Computed values

formula & symmetry & case & theory & remark & result & experiment \\
\hline
(001) orthorhombic SrH₂ surface & - & thickness t = 7.2 Å & DFT (PBEsol) & - & surface energy 0.62 J/m² & - \\
In2S3 & R-3c & neutral S vacancy, 30-atom cell, In-rich & PBEsol+D3 & doubtful: it includes the strain energy of another functional's geometry & defect formation energy 0.98 eV & - \\
Zn₄CdS₃Se₂ & Cm & - & DFT (LDA) & - & volume 20.9 Å³ per atom & - \\
CuZrSiAs & P4/nmm & neutral Zr_Si, supercell of 32 atoms & DFT (PBEsol) & - & density of states within about 0.4 eV of the Fermi level 0.355 states/eV per atom & - \\
FeSe & P4/nmm & sheet, 1 layer & DFT (PBE) & doubtful & work function 4.32 eV & FeSe (P4/nmm): work function = 5.05 eV (on the (001) face, by laser photoemission, on a cleaved crystal) \\
Mn3ZnF8 & P2/m & - & HSEsol & - & largest spin moment on one atom 4.652 μB & - \\
(100) marcasite-type CuSe₂ surface & - & thickness t = 7.5 Å & PBE+D3(BJ) & - & work function 4.95 eV & - \\
D03 Fe3Ga & Fm-3m & - & DFT (PBE) & - & net moment 1.61 μB per atom & - \\
SnAuY & P6₃mc & - & DFT (PBEsol) & - & density of states within about 0.4 eV of the Fermi level 0.221 states/eV per atom & - \\
Pb₃InPd₁₂ & Im3̄m & - & DFT (PBE) & - & energy of mixing from Pd3In and Pd3Pb in the Pm-3m structure 3.297 meV/atom & - \\
roquesite (InCuS₂) & - & - & DFT (PBE) & - & lattice constant a 5.571 Å; lattice constant c 11.22 Å; density 4.624 g/cm³; mean distance to the nearest neighbour 2.374 Å; shortest distance between two atoms 2.327 Å & a = 5.523 Å (chalcopyrite), density = 4.78 g/cm³ (roquesite, calculated from cell, X-ray cell) \\
wurtzite ZnTe & P63mc & (10-10) surface, 14.8 Å film & DFT (PBE) & - & calculated band gap 1.62 eV & ZnTe (P63mc): band gap = 2.3 eV (nanostructure, micro-photoluminescence of single nanowires at room temperature) \\
HfZrTiN3 & P3m1 & Bi substituting for Hf, 1 in 4 & DFT (PBE) & doubtful: it includes the strain energy of another functional's geometry & substitution energy 7.36 eV & - \\
PtSn₂S₃Se₃ & Cm & free-standing 2D crystal, 1L nanosheet & optB88-vdW & doubtful & electron affinity 4.99 eV & - \\
Al₆Cu & C2/m & neutral Oᵢ, supercell of 28 atoms & DFT (LDA) & - & density of states within about 0.4 eV of the Fermi level 0.360 states/eV per atom & - \\
Al₃GaIn₅Sb₃As₆ & P31m & - & DFT (PBEsol) & - & density 5.116 g/cm³; mean distance to the nearest neighbour 2.573 Å; lattice constant a 7.405 Å; lattice constant c 10.52 Å; mean distance from Ga to its 4 nearest neighbours 2.558 Å; mean distance from In to its 4 nearest neighbours 2.663 Å & - \\
(0001) β-Si₃N₄ surface & - & thickness t = 7.3 Å & PET-OMAD-S (machine-learned potential) & - & surface energy 2.83 J/m² & Si3N4 (phase not stated): mean surface energy = 1.8 J/m² (clean powder) \\
AgSe & F-43m & Cd substituting for Ag, 1 in 16 & RPBE & - & density of states within about 0.4 eV of the Fermi level 0.836 states/eV per atom & - \\
(101̄0) HfN surface & P6₃/mmc & thickness t = 5.5 Å & rVV10 & doubtful: it includes the strain energy of another functional's geometry & surface energy 2.16 J/m² & - \\
Ti₂CaSrO₆ & I4̄2m & neutral V_O (site 2 of 2), supercell of 40 atoms & DFT (r2SCAN) & doubtful: the moment doesn't fit the electron count, so bands are partly filled on this k-mesh & net spin moment of the cell 1.778 μB; largest spin moment on one atom 0.190 μB & - \\
AlAuC₂N₄ & C2/m & - & hybrid DFT (HSE06) & - & calculated band gap 3.28 eV & - \\
(001) Co₂GeSi surface & P2₁ & thickness t = 4.5 Å & DFT (PBEsol) & - & work function 4.69 eV & - \\
GaP & - & (10-10) film, about 10 Å thick, with Sb for the outermost P & AM05 & - & calculated band gap 0.00 eV & - \\
(001) cubic NbC surface & - & thickness t = 17.8 Å & SevenNet-0 (machine-learned potential) & - & surface energy 1.52 J/m² & NbC (Fm-3m): mean surface energy = 2.35 J/m² \\
(010) MoWGeSi₃ surface & Amm2 & thickness t = 9.1 Å & DFT (LDA) & doubtful: it includes the strain energy of another functional's geometry & surface energy 2.40 J/m² & - \\
MoVN₂ & P6̄m2 & - & DFT (PBEsol) & - & volume 9.1 Å³ per atom & - \\
FeMnP₂Te₆ & R3 & free-standing 2D crystal, 1L nanosheet & rVV10 & - & mean distance to the nearest neighbour 2.542 Å; height between the outermost atoms 3.187 Å; lattice constant a 6.850 Å & - \\
GaInSe₃ & R3m & free-standing 2D crystal, 1L nanosheet & hybrid DFT (HSE06) & doubtful & ionization potential 6.69 eV & - \\
Si & Ia-3 & (110) surface, 7.1 Å film, hydrogen-capped & DFT (LDA) & - & electron affinity 3.72 eV & - \\
Co₂Mn & P3̄m1 & - & WC & - & energy of formation 0.05 eV per atom & - \\
(111) Ni surface & - & thickness t = 10.2 Å & WC & - & surface energy 2.24 J/m² & Ni (Fm-3m): mean surface energy = 2.28 J/m² \\
Y₂MgGe₂ & P4/mbm & - & DFT (PBE) & - & density of states within about 0.4 eV of the Fermi level 0.315 states/eV per atom & - \\